Computed values

We ran DFT-r2SCAN on Fe1 Hf3 Te2 Zr3 in #189 and found that its E_form is -0.52 eV per atom.
When Co2 Si1 Y2 in #15 is calculated with DFT-r2SCAN, the intraband plasma frequency is 1.98 eV, the root mean square (RMS) electron velocity on the Fermi surface is 2.46 ×10⁵ m/s, the resistivity–mean free path product (ρλ) is 34.1 ×10⁻¹⁶ Ω m², the smallest principal plasma frequency is 1.55 eV, the max. plasma freq. is 2.37 eV and the ρλ product along the best axis is 26.2 ×10⁻¹⁶ Ω m².
We ran DFT-r2SCAN on Al3 Au4 Ba2 Mg1 in #115 and found that its real permittivity ε′ at 633 nm is -9.3 and its imaginary permittivity ε″ at 633 nm is 16.
We ran DFT-r2SCAN on Al1 Au4 Ge3 Sr2 in #115 and found that its product of resistivity and electron mean free path along the least favourable axis is 19.1 ×10⁻¹⁶ Ω m².
When gamma′-tetrairon nitride in #221 is calculated with DFT-r2SCAN, the volume scaling exponent of the magnetic moment is 0.54 and the bulk modulus is 197 GPa. Experimentally, Fe4N (Pm-3m) has a bulk modulus of 155 GPa (high-pressure X-ray diffraction at room temperature).
We ran DFT-r2SCAN on Ba7Sc7F34 in C2/m and found that its ΔE_hull is 40 meV/atom, its E_coh is 5.71 eV per atom and its D_calc is 4.12 g cm⁻³.
We ran r²SCAN+rVV10 on C20H22B2N2O14 in P-1 and found that its bulk elastic modulus is 23 GPa.
We ran r²SCAN+U on ZnMnF5 in P21/c and found that its density of states effective mass for electrons is 4.3 mₑ, its effective density of states in the conduction band at 300 K is 2.3e+20 cm^-3, its energy separation to the next conduction band of the same spin is 0.11 eV, its effective mass of holes is 28 mₑ, its hole DOS effective mass is 17 mₑ and its effective density of states in the valence band at 300 K is 1.8e+21 cm^-3.
When Mn1 Na1 Se4 U1 in #74 is calculated with r²SCAN+rVV10, the intraband plasma frequency is 1.18 eV, the root mean square (RMS) electron velocity on the Fermi surface is 1.84 ×10⁵ m/s, the resistivity–mean free path product (ρλ) is 72.4 ×10⁻¹⁶ Ω m², the smallest principal plasma frequency is 0.63 eV, the max. plasma freq. is 1.42 eV and the ρλ product along the best axis is 40.4 ×10⁻¹⁶ Ω m².
We ran DFT-r2SCAN on Al1 Rh3 Sc2 in #123 and found that its calculated E_g is 0.00 eV.
We ran DFT-r2SCAN on Cu2 La3 Si4 in #12 and found that its 3p-projected electron count per Si site in the occupied bands is 3.1 and its centre of gravity of the occupied Si 3p states with respect to the Fermi energy is -2.67 eV.
We ran DFT-r2SCAN on ordered Ba₀.₅Sr₀.₅NbO₃ in #123 and found that its interband imaginary permittivity ε″ at 0.5 eV is 1.3, its interband imaginary permittivity ε″ at 0.75 eV is 0.39, its interband imaginary permittivity ε″ at 1 eV is 0.16, its interband imaginary permittivity ε″ at 1.25 eV is 0.07, its interband imaginary permittivity ε″ at 1.5 eV is 0.03 and its interband imaginary permittivity ε″ at 2 eV is 0.01.
We ran r²SCAN+rVV10 on Ag1 Cl8 Na2 Sn1 in #2 and found that its absolute local spin moment on Ag including SOC is 0.37 Bohr magnetons.
When In5Ga2Sn2 in C2/m is calculated with DFT-r2SCAN, the real permittivity ε′ at 633 nm is -31 and the imaginary permittivity ε″ at 633 nm is 28.
When Ga1 La3 N1 in #74 is calculated with r²SCAN+rVV10, the real permittivity ε′ at 633 nm is -4.2 and the imaginary permittivity ε″ at 633 nm is 19.
When As4 Ba9 S15 in #160 is calculated with r²SCAN+rVV10, the 5p-projected electron count per Ba site in the occupied bands is 6.0, the occupied Ba 5p band centre relative to the VBM is -11.99 eV, the 4s-projected electron count per As site in the occupied bands is 1.8, the occupied As 4s band centre relative to the VBM is -10.32 eV, the 4p-projected electron count per As site in the occupied bands is 2.8 and the 3p-projected electron count per S site in the occupied bands is 5.1.
We ran DFT-r2SCAN on Bi1 S4 Y6 in #63 and found that its intraband plasma frequency is 2.36 eV, its root mean square (RMS) electron velocity on the Fermi surface is 2.73 ×10⁵ m/s, its resistivity–mean free path product (ρλ) is 27.6 ×10⁻¹⁶ Ω m², its smallest principal plasma frequency is 2.15 eV, its max. plasma freq. is 2.66 eV and its ρλ product along the best axis is 22.8 ×10⁻¹⁶ Ω m².
We ran DFT-r2SCAN on Ni1 Si1 Sr1 in #62 and found that its E_form is -0.54 eV per atom.
We ran DFT-r2SCAN on B31 rhodium silicide and found that its spectral reflectance R(λ) at 450 nm is 50 %, its spectral reflectance R(λ) at 550 nm is 44 %, its spectral reflectance R(λ) at 633 nm is 42 % and its spectral reflectance R(λ) at 650 nm is 42 %.
When Bi3 Sb1 Te6 in #166 is calculated with r²SCAN+rVV10, the splitting of the top two valence bands is 0.82 eV.
We ran DFT-r2SCAN on Ta4NbCr in P4/mmm and found that its Nb-site V_zz is 2.11 ×10²¹ V/m², its η_Q(Nb) is 0.00, its absolute value of eQV_zz/h at the niobium nucleus is 16.3 MHz, its highest ν_NQR(Nb) is 2.72 MHz, its Cr-site V_zz is -0.63 ×10²¹ V/m² and its η_Q(Cr) is 0.00.
When Ba2 In1 Lu1 Se5 in #36 is calculated with r²SCAN+rVV10, the elastic constant C44 is 20.8 GPa, the elastic constant C55 is 33.9 GPa and the elastic constant C66 is 26.2 GPa.
We ran DFT-r2SCAN on B2 Hf2 Nb1 in #127 and found that its intraband plasma frequency is 4.71 eV, its root mean square (RMS) electron velocity on the Fermi surface is 4.07 ×10⁵ m/s, its resistivity–mean free path product (ρλ) is 9.69 ×10⁻¹⁶ Ω m², its smallest principal plasma frequency is 4.21 eV, its max. plasma freq. is 5.56 eV and its ρλ product along the best axis is 7.12 ×10⁻¹⁶ Ω m².
When YFeAl11 in C2/m is calculated with DFT-r2SCAN, the modulus of rigidity is 47.4 GPa, the E is 121 GPa, the lateral contraction ratio ν is 0.28, the D_calc is 3.44 g cm⁻³, the bulk modulus is 89.7 GPa and the universal elastic anisotropy (A_U) is 0.39.